{"formula": "chalcopyrite zinc germanium diarsenide(110) slab", "sg": "I-42d", "case": "7.9 Å thick film", "experimental value": "bulk ZnGeAs2 (I-42d): band gap = 1.15 eV", "xc": "PBE0@PBE", "calculated band gap [eV]": 1.59}
{"formula": "Bi2Te2Se", "sg": "R-3m", "case": "2D slab, 3 layers thick", "xc": "DFT (LDA)", "electron affinity [eV]": 4.70}
{"formula": "Ga2CdPdSr(110) slab", "sg": "P4/nmm", "case": "4.4 Å thick film", "xc": "DFT-PBEsol", "calculated band gap [eV]": 0.00}
{"formula": "Al2InP2As(11-20) slab", "sg": "P3m1", "case": "8.0 Å thick film", "xc": "RPBE", "calculated band gap [eV]": 1.35}
{"formula": "W3Re", "sg": "Immm", "xc": "DFT-PBEsol", "density of states within about 0.2 eV of the Fermi level [states/eV per atom]": 0.642, "mean Fermi velocity [10⁵ m/s]": 6.230}
{"formula": "potassium metal(111) slab", "sg": "Im-3m", "case": "10.5 Å thick film", "experimental value": "K (Im-3m): work function = 2.2 eV (photoelectric)", "xc": "DFT-PBEsol", "work function [eV]": 2.26}
{"formula": "ZnCd3S2Se2(010) slab", "sg": "Cm", "case": "6.2 Å thick film", "xc": "DFT-PBEsol", "electron affinity [eV]": 3.99}
{"formula": "PtSeTe(11-20) slab", "sg": "P3m1", "case": "7.8 Å thick film", "xc": "DFT (r2SCAN)", "remark": "doubtful: it includes the strain energy of another functional's geometry", "surface energy [J/m²]": 0.94}
{"formula": "calcite calcium carbonate", "sg": "R-3c", "case": "Vac_{Ca}^× center, 40-atom simulation cell, with respect to the elemental phases", "xc": "DFT-PBE", "remark": "doubtful: it includes the strain energy of another functional's geometry", "formation energy [eV]": 9.79}
{"formula": "Ti4Pt3NiSi8", "sg": "Pm", "xc": "DFT-PBEsol", "density of states within about 0.4 eV of the Fermi level [states/eV per atom]": 0.591}
{"formula": "triiron carbide", "case": "(100) slab, approximately 8 Å thick, with Os on the outermost Fe sites", "xc": "revPBE", "density of states within about 0.2 eV of the Fermi level [states/eV per atom]": 0.944, "spin polarisation near the Fermi level [%]": -21.11, "largest spin moment on one atom [μB]": 2.778}
{"formula": "NiO", "sg": "Fm-3m", "experimental value": "volume = 9.12 Å³/atom (diffraction)", "xc": "PET-OMat-S (machine-learned potential)", "remark": "not the ground state", "volume [Å³ per atom]": 9.4}
{"formula": "Sb4Se3Te3", "sg": "Pm", "case": "As_{Te} center (site 1 of 3), 1 of 12 replaced", "xc": "PET-OMat-S+D3(BJ) (machine-learned potential)", "substitution energy [eV]": 0.65}
{"formula": "Ni4Mn4Co4Cu3Fe", "sg": "I4mm", "xc": "DFT-PBEsol", "remark": "doubtful: it includes the strain energy of another functional's geometry", "formation energy [eV per atom]": 0.09}
{"formula": "Ti4ZrN5", "sg": "C2/m", "case": "Mo_{Ti} center (site 2 of 2), 1 of 12 replaced", "xc": "r2SCAN+rVV10", "remark": "doubtful: it includes the strain energy of another functional's geometry", "substitution energy [eV]": 3.06}
{"formula": "MoSTe", "sg": "P-3m1", "case": "Sb substituting for Te, 1 in 8", "xc": "PW91", "remark": "doubtful: it includes the strain energy of another functional's geometry", "substitution energy [eV]": 0.70}
{"formula": "Sn2Au7Cs4", "sg": "R-3m", "xc": "DFT-PBE", "remark": "doubtful: it includes the strain energy of another functional's geometry", "formation energy [eV per atom]": -0.35}
{"formula": "rock-salt YSe", "sg": "Fm-3m", "experimental value": "volume = 23.19 Å³/atom (diffraction)", "xc": "PET-OMAD-S (machine-learned potential)", "volume [Å³ per atom]": 23.0}
{"formula": "CrTiSb2(10-10) slab", "sg": "P-3m1", "case": "14.0 Å thick film", "xc": "PW91", "magnetic moment [μB per atom]": 0.63}
{"formula": "MoWSe4", "sg": "P-6m2", "case": "Vac_{Mo}^× center, 24-atom simulation cell, with respect to the elemental phases", "xc": "TPSS", "remark": "doubtful: it includes the strain energy of another functional's geometry", "formation energy [eV]": 5.13}
{"formula": "BiNa2SbO4", "sg": "C2", "xc": "DFT-PBE", "volume [Å³ per atom]": 16.1}
{"formula": "SnGe2O6(001) slab", "sg": "C2/c", "case": "8.0 Å thick film", "xc": "LAK", "ionization energy [eV]": 7.36}
{"formula": "WTiO4", "sg": "Pnc2", "case": "neutral Ti-on-W antisite, 24-atom cell", "xc": "DFT-PBEsol", "mean outward shift of the defect site's first shell of neighbours [Å]": 0.011, "largest shift of a host atom [Å]": 0.193}
{"formula": "Ge3C(11-20) slab", "sg": "P3m1", "case": "5.4 Å thick film", "xc": "DFT (LDA)", "density of states within about 0.2 eV of the Fermi level [states/eV per atom]": 0.178}
{"formula": "Mo2W2Nb", "sg": "C2/m", "xc": "MACE-MPA-0 (machine-learned potential)", "shear modulus (Hill average) [GPa]": 119.5, "Young's modulus (Hill average) [GPa]": 318.1}
{"formula": "In2AlP2Sb", "sg": "Imm2", "case": "(100) surface, 10.5 Å film", "xc": "DFT-PBE", "calculated band gap [eV]": 0.80}
{"formula": "Li3NaS2", "sg": "Fd-3m", "case": "S_{i}^× center, 24 atoms/cell", "xc": "optB88-vdW", "net spin moment of the cell [μB]": 1.984, "largest spin moment on one atom [μB]": 0.540}
{"formula": "AlInSbAs", "sg": "P3m1", "xc": "DFT-PBE", "remark": "doubtful", "elastic constant C13 [GPa]": 23.53, "elastic constant C33 [GPa]": 102.0}
{"formula": "GaAlSb2", "sg": "R3m", "case": "(11-20) surface, 8.7 Å film", "xc": "PBE+D3", "electron affinity [eV]": 4.04}
{"formula": "CsTlClI", "sg": "P4mm", "case": "(110) surface, 14.1 Å film", "xc": "DFT-PBE", "surface energy [J/m²]": 0.07}
{"formula": "Sn8CuAu", "sg": "C222", "xc": "DFT-PBE", "lattice constant a [Å]": 6.542, "lattice constant b [Å]": 11.80, "lattice constant c [Å]": 6.574, "density [g/cm³]": 7.917, "mean distance to the nearest neighbour [Å]": 2.820, "shortest distance between two atoms [Å]": 2.807}
{"formula": "scandium orthoaluminate(11-20) slab", "sg": "R3c", "case": "5.1 Å thick film", "xc": "r2SCAN+D3(BJ)", "electron affinity [eV]": 2.55}